Calculated properties

anisotropic Eliashberg theory in r²SCAN predicts that Nb4C3S2 (space group P-3m1) (spin-orbit: if heavy) has a superconducting temperature by anisotropic Eliashberg theory in r2SCAN, with any correction for spin-orbit coupling of 0.1 K.
HSE06 hybrid DFT predicts that Ga₂SiPo (space group I4̄2d) has a computed band gap of 0.9 eV.
r²SCAN+rVV10 gives AuScO₂ (space group R3̄m) a magnetic moment of 0.0 μB per atom.
r2SCAN meta-GGA gives monoclinic Co₄Al₁₃ (space group C2/m) a volume of 14 Å³ per atom. Measurements on Co4Al13 (Pmn21) find a volume of 14.27 Å³/atom (diffraction).
r2SCAN meta-GGA predicts that KSrNi₂H₆ (space group Fm3̄m) has a bulk modulus of 74 GPa.
r²SCAN+rVV10 predicts that PbHg₃Ti₄O₁₂ (space group R3̄) has a density of 8.56 g/cm³, an energy above competing phases of 31 meV/atom and a cohesive energy of 5.24 eV/atom.
r²SCAN, for the best-conducting or the mean polarisation predicts that Nd₃ON₂ (space group Immm) has an energy of the lowest plasmon for the best-conducting or the mean polarisation of 1.95 eV.
HSE06 hybrid DFT gives Cs₂TiO₃ (space group Cmce) a computed band gap of 5.6 eV.
the bands' velocities (r²SCAN, with PBEsol's spin-orbit correction) predicts that Sc3Sb2Te (space group Immm) has a plasma energy in r2SCAN of 3.67 eV.
derived from AMSET without the carriers' screening of phonons (r²SCAN's bands fitted to HSE06's, with spin-orbit coupling), and from the phonons' Boltzmann equation (r²SCAN+U) predicts that alpha-SnWO₄ (temperature: 300) has a peak figure of merit with electrons at 900 K for the lattice scaled from 300 K of 0.29.
r2SCAN meta-GGA predicts that Li₂HgGeSe₄ (space group P4̄2m) has a bulk modulus of 36 GPa.
HSE06 with spin-orbit coupling where it matters, averaged at 300 K gives TlPbF₃ (space group Pm3̄m) a mean hole mass in HSE06 of 0.33 mₑ.
r2SCAN meta-GGA predicts that Ti₃ON (space group R3̄) has a formation energy of -1.9 eV per atom.
r2SCAN meta-GGA gives the MgAlB₄(112̄4) surface (space group P6/mmm) a work function of 4.0 eV.
r²SCAN+rVV10 predicts that the (100) surface of LiMg6ScO8 (space group Fm-3m) has a surface energy of 1.2 J/m².
HSE06 hybrid DFT predicts that α-cristobalite SiO₂ has a magnetic moment of 0.0 μB per atom.
r2SCAN meta-GGA gives Al₅BO₅ (space group R3) a shear modulus of 56 GPa and a Young's modulus of 139 GPa.
r2SCAN meta-GGA predicts that Cu9Al3Ge (space group P63/m) has a width of the hyperbolic range of photon energy of 0.00 eV, a chroma C* of 4, a lightness L* of 78, a redness a* of 4, a yellowness b* of 0.0 and a least plasma energy over polarisations of 5.58 eV.
r2SCAN meta-GGA predicts that YSnI (space group P4/nmm) has a width of the hyperbolic range of photon energy of 0.80 eV, a chroma C* of 7, a lightness L* of 66, a redness a* of -5, a yellowness b* of -5 and a least plasma energy over polarisations of 0.59 eV.
Boltzmann equation in r²SCAN+rVV10, with Be's mass set to 65.4 gives BeGa₂GeP₄ (space group I4̄2m) (temperature: 300, mass of: Be, mass: 65.4) a mean lattice thermal conductivity at 300 K by the Boltzmann equation in r2SCAN, with one element's mass changed of 64.23 W/(m K), a lattice thermal conductivity in its best direction at 300 K by the Boltzmann equation in r2SCAN, with one element's mass changed of 64.51 W/(m K), a lattice thermal conductivity in its worst direction at 300 K by the Boltzmann equation in r2SCAN, with one element's mass changed of 63.66 W/(m K), a ratio of the best direction's lattice thermal conductivity to the worst's at 300 K by the Boltzmann equation in r2SCAN, with one element's mass changed of 1.01, a mean lattice thermal conductivity with one isotope of each element at 300 K by the Boltzmann equation in r2SCAN, with one element's mass changed of 68.40 W/(m K) and a mean width of the phonons, as a share of their frequency, at 300 K by the Boltzmann equation in r2SCAN, with one element's mass changed of 0.53 %.
r2SCAN meta-GGA predicts that ScIr(BO₃)₂ (space group R3̄) has a magnetic moment of 0.0 μB per atom.
r2SCAN meta-GGA gives Zn2Ga3N4 (space group Pbam) a density of 6.10 g/cm³, an energy above competing phases of 78 meV/atom and a cohesive energy of 3.77 eV/atom.
HSE06 hybrid DFT predicts that Li₂CN₂ (space group I4/mmm) has a computed least direct gap of 4.88 eV.
r²SCAN+rVV10 predicts that Bi₃Sb₆Te (space group R3m) has a magnetic moment of 0.0 μB per atom.